Simulation summary

compound & symmetry & system & theory & volume per atom [A^3/atom] & measured \\
\hline
Cd4SSe2Te & R3m, #160 & -1% biaxial strain in the (10-10) plane & HISS & 28.8 & - \\
KS & P6_3/mmc, #194 & - & r2SCAN & 30.1 & - \\
Sc6AlN7 & Immm, #71 & - & PBEsol & 10.8 & - \\
CuAg & P4/nmm, #129 & - & LDA & 13.6 & - \\
pyrite-type IrO2 & - & - & vdW-DF & 10.2 & IrO2 (P42/mnm): volume 10.68 Å³/atom (diffraction) \\
Pt4SeS3 & I-42m & - & SG4 & 18.9 & - \\
CaO & - & - & MS2 & 13.7 & volume 13.92 Å³/atom (298 K, diffraction) \\
K2AgCuTe2 & P-6m2, #187 & - & r2SCAN & 30.4 & - \\
CsLi2CeCl6 & R-3, #148 & - & r2SCAN & 32.6 & - \\
Ti4AlC2S & P-6m2, #187 & - & rSCAN & 13.2 & - \\
ordered Si0.5Ge0.5S2 & P2_1, #4 & - & LDA & 21.9 & - \\
β-PtAl & - & - & PET-OMAD-S (machine-learned potential) & 14.3 & - \\
Cu5Ni & P4/mmm & - & AM05 & 11.1 & - \\
AgCuMgSiTe4 & I-4, #82 & - & r2SCAN+rVV10 & 29.0 & - \\
InGaAlN3 & Cm, #8 & +1.6% biaxial strain in the (010) plane & SevenNet-0 (machine-learned potential) & 12.9 & - \\
Cs2LiInCl6 & P-3m1, #164 & - & PBEsol & 28.1 & Cs2LiInCl6 (R-3m): volume 28.02 Å³/atom (diffraction) \\
AlBAs2 & Pmn21 & - & AM05 & 17.9 & - \\
TaNi2Si3 & P-4m2 & - & HISS & 13.9 & - \\
NaMgBN2 & I-4m2 & - & BLYP & 15.7 & - \\
Ba2Zn4Bi3P & C222, #21 & +1.5% biaxial strain in the (001) plane & HSE06 & 27.1 & - \\
TiMoReS6 & Cm, #8 & - & HSE06+D3(BJ) & 16.6 & - \\
In4GeBi2S & I-42m, #121 & - & HSE06 & 33.0 & - \\
RuPdZnGa & Pmmm, #47 & - & BEEF-vdW & 14.4 & - \\
YZnPO & P4/nmm, #129 & - & r2SCAN & 16.3 & - \\
ordered Sn0.6Si0.3Ge0.1 & R3m, #160 & at 3 GPa & HSE06 & 27.6 & - \\
NbRh2Al3 & P4/mmm, #123 & - & r2SCAN & 14.4 & - \\
Co6SiGe2 & P-62m, #189 & - & optB88-vdW & 11.5 & - \\
InSe & Pnnm, #58 & - & r2SCAN50 & 27.5 & - \\
Ti3C2Sn MAX phase & - & - & SevenNet-0 (machine-learned potential) & 13.4 & - \\
TiAg2In & F-43m, #216 & - & rMS-RPBEl & 18.1 & - \\
Sr2MnPbTe4 & P2/m, #10 & - & PBEsol & 32.3 & - \\
PdPt5 & C2/m, #12 & - & PET-MAD-S 1.6 (machine-learned potential) & 15.3 & - \\